First-principles data

According to r²SCAN, a (130) slab of TaMnAl in No. 63 has a work function Φ of 4.20 eV.
Experiment gives CaH2 (Pnma) a cohesive energy of 2.75 eV per atom. Experiment gives CaH2 (distorted PbCl2 type, Pnma) a density of 1.9 g/cm³. At the r²SCAN level, CaH2 in No. 225 shows a volumetric mass density of 1.76 g/cm3 and an atomisation energy per atom of 2.90 eV atom⁻¹.
According to r2SCAN+rVV10, Nb2S3 in Pnnm (remark: the magnetic order is undecided) has a magnetic moment of 0.00 μ_B/atom.
At the r2SCAN+U level, ScTi2O5 in Cc shows a magnetic moment of 0.12 μ_B/atom.
According to SCAN, Au2TaSbO6 in C2/m has a magnetic moment of 0.00 μ_B/atom.
According to r²SCAN, Fe4Ga2O9 in No. 12 has a V/N of 10.9 Å^3/atom.
According to r²SCAN, FePd7Be8 in No. 227 has a V/N of 10.8 Å^3/atom.
According to r²SCAN, Sc2Zr2Ta7C9 in No. 2 has a shear modulus of elasticity of 157 GPa and an elastic modulus (E) of 385 GPa.
According to r²SCAN, Ni3Al4 in No. 65 has a formation enthalpy of -0.62 eV atom⁻¹.
At the r2SCAN+U level, La2FeCrO6 in No. 14 shows a magnetic moment of 0.00 μ_B/atom.
At the G₀W₀@r2SCAN level, ordered Cs0.75Li0.25Ge in No. 62 (start: r²SCAN) shows a smallest direct quasiparticle gap from G0W0 on top of r2SCAN of 2.06 eV and a direct QP gap minus fundamental QP gap (G_0W_0 from r2SCAN) of 0.00 eV.
At the r²SCAN level, MnCoAs in No. 189 shows a formation enthalpy of -0.28 eV atom⁻¹.
At the r²SCAN level, Mg4Co4MnAl4Ge3O24 in No. 148 shows a shear modulus of elasticity of 137 GPa and an elastic modulus (E) of 342 GPa.
In experiments on Sb (R-3m), the work function is 4.7 eV. According to r2SCAN+D4, a (112) slab of Sb in No. 74 has a work function Φ of 4.50 eV.
At the r2SCAN+rVV10 level, Cs3Er2Br3Cl6 in No. 164 (remark: 4f moments left out) shows a magnetic moment of 0.00 μ_B/atom.
As measured, FePd (P4/mmm) has an ordered moment of 3.01 μB (powder, for Fe, neutron diffraction at room temperature) and a saturation magnetisation of 1.382 T. At the r²SCAN level, FePd in No. 141 shows a maximum local magnetic moment of 3.27 Bohr magnetons, a μ_0M_s of 1.49 T, a spin polarization ratio at the Fermi energy (absolute value) of 75 % and an E(lowest non-FM order) − E(FM) of 85 meV per magnetic atom.
When Na3NbO4 (monoclinic, C2/m) is measured, the density is 3.84 g/cm³. At the r²SCAN level, Na3NbO4 in No. 217 shows a volumetric mass density of 3.89 g/cm3, a decomposition energy (negative if stable) of -102 meV atom⁻¹ and an atomisation energy per atom of 5.06 eV atom⁻¹.
At the r2SCAN+rVV10 level, AgS in No. 64 shows a volumetric mass density of 5.63 g/cm3 and an atomisation energy per atom of 3.16 eV atom⁻¹.
Experiment gives K2SiF6 (Fm-3m) a formation enthalpy of -2956 kJ/mol (298 K). According to r2SCAN+rVV10, K2SiF6 in No. 225 has a formation enthalpy of -3.46 eV atom⁻¹.
At the r2SCAN+U level, Cr3Nb2WO12 in No. 109 shows a maximum local magnetic moment of 2.46 Bohr magnetons, a μ_0M_s of 0.60 T and an E(lowest non-FM order) − E(FM) of 5 meV per magnetic atom.
At the HSE06 level, CsZn4Fe5S12 in P1 shows a calculated Eg^dir of 2.27 eV.
According to r²SCAN, Ba6Ni3O10 in No. 44 (remark: the magnetic order is undecided) has a maximum local magnetic moment of 1.15 Bohr magnetons, a μ_0M_s of 0.09 T, a spin polarization ratio at the Fermi energy (absolute value) of 82 % and an E(lowest non-FM order) − E(FM) of 0.4 meV per magnetic atom.
At the r²SCAN level, Ir3O5 in No. 31 (remark: the magnetic order is undecided) shows a magnetic moment of 0.01 μ_B/atom.
According to r2SCAN+rVV10, Cs4VS4 in No. 137 (remark: the magnetic order is undecided) has a maximum local magnetic moment of 0.88 Bohr magnetons, a μ_0M_s of 0.04 T and an E(lowest non-FM order) − E(FM) of 0.0 meV per magnetic atom.
At the r²SCAN level, Sr2Ga2Te5 in R-3m shows a magnetic moment of 0.00 μ_B/atom.
According to r2SCAN+DMFT at 600 K with a fixed double counting, Mn3FeSi4 in R3 (double counting: fixed, bands: r2scan, kelvin: 600) has a magnetic-ion character at the poorer band edge in DMFT, set to 0 if gapless or if a wide band determines the gap of 0.00 %.
According to r2SCAN+rVV10, Cs3RbCaCr3Br6Cl6 in R-3 has a shear modulus of elasticity of 19 GPa and an elastic modulus (E) of 47 GPa.
At the r²SCAN level, Fe5GeSi4 in R-3m shows a formation enthalpy of -0.14 eV atom⁻¹.
At the r²SCAN level, MgPdTe2 in P4/mmm (no spin) shows a formation enthalpy of -0.60 eV atom⁻¹.
According to r2SCAN+rVV10, BiSbTe3 in P21/m has a V/N of 34.2 Å^3/atom.
According to r²SCAN, ZnHfRuO6 in No. 102 (remark: the magnetic order is undecided) has a maximum local magnetic moment of 1.06 Bohr magnetons, a μ_0M_s of 0.00 T, a spin polarization ratio at the Fermi energy (absolute value) of 0.00 % and an E(lowest non-FM order) − E(FM) of -1 meV per magnetic atom.
According to r²SCAN, Mn2Co2Si in No. 166 has a V/N of 11.6 Å^3/atom.